At the DFT (LDA) level, W2MoSi4Ge2 (C2, #5) (biaxially strained by -1.2% in the (001) plane) shows a volume of 13.5 Å3/atom. According to DFT (r2SCAN), Lu2TaNbO8 (Immm, #71) (uniaxial strain ε = -1.2% along [001]) has a volume of 12.7 Å3/atom. At the rev-vdW-DF2 level, Pb3SeTe2 (P-6m2, #187) shows a polycrystalline shear modulus in the Voigt-Reuss-Hill approximation of 17.95 GPa, a Hill-averaged Young's modulus of 46.92 GPa, a C11 of 55.69 GPa, a C12 of 30.43 GPa and a C13 of 30.07 GPa. According to DFT (PBE), GdAgS2 (R3m, #160) (biaxially strained by -1.2% in the (0001) plane) has a maximum local spin moment of 6.778 μB, a strain energy per atom of 1.883 meV per atom and an average in-plane normal stress (+ tensile, − compressive) of -0.913 GPa. According to DFT (PBE), K2TaNbO6 (P4mm, #99) (uniaxial strain ε = -1.5% along [100]) (remark: doubtful) has a reciprocal of the direction-averaged inverse hole effective mass of 1.553 m_0. According to DFT (PBEsol), LuAg2In (Fm-3m, #225) has a formation enthalpy of -0.38 eV per atom. At the DFT (PBE) level, NiSi (Pmmn, #59) shows a volume of 11.6 Å3/atom. Experimentally, NiSi (Pnma) has a volume of 12.09 Å³/atom (diffraction). At the DFT (r2SCAN) level, LaYO3 (P3m1) (+4.5% biaxial strain in the (10-10) plane) shows a strain energy per atom of 15.15 meV per atom and an average in-plane normal stress (+ tensile, − compressive) of 3.607 GPa. At the HSE06@PBE level, LiCH3O3 (Pna21, #33) shows a calculated minimum vertical band gap of 7.278 eV. At the DFT (PBEsol) level, RbMnTe2 (I-4m2, #119) (+3% biaxial (001) strain at constant perpendicular cell length) shows a mean distance to the closest neighbouring atom of 2.919 Å, a distance from tellurium to the closest atom in its first coordination shell of 2.619 Å and a maximum first-shell Te–neighbour separation r_max of 2.619 Å. At the MACE-MPA-0 (machine-learned potential) level, ZrMoCS (P-6m2, #187) shows a polycrystalline shear modulus in the Voigt-Reuss-Hill approximation of 66.00 GPa, a Hill-averaged Young's modulus of 174.9 GPa, a C11 of 268.3 GPa, a C12 of 123.6 GPa, a C13 of 125.3 GPa and a C33 of 219.8 GPa. According to DFT (PBE), Na3RbF4 (Cmmm) (Imma order with 42% unlike pairs) has a total energy with respect to the Cmmm-ordered phase of -0.004 meV per atom. According to DFT (LDA), Zr2SeTe3 (P3m1, #156) (uniaxial strain ε = -2.4% along [1-100]) has a density of electronic states g(E) within roughly 0.4 eV on either side of the Fermi level of 0.457 states/eV per atom. At the PBE+U level, NiO (R-3m, #166) (uniaxial strain ε = +1.5% along [11-20]) shows a magnetic moment of 0.00 μB per atom. According to SevenNet-0 (machine-learned potential), ZrNbMn (Imma, #74) (remark: doubtful: it relaxed to a cell whose proportions differ from the given one's by over 8%; without LO-TO splitting) has an ω_max(Γ) of 199 cm^-1. According to DFT (PBE), PbSi2 (C2/m) (+1.6% biaxial strain in the (001) plane, other dimensions held) has a mean distance to the closest neighbouring atom of 2.492 Å, a distance from lead to the closest atom in its first coordination shell of 2.707 Å and a maximum first-shell Pb–neighbour separation r_max of 3.025 Å.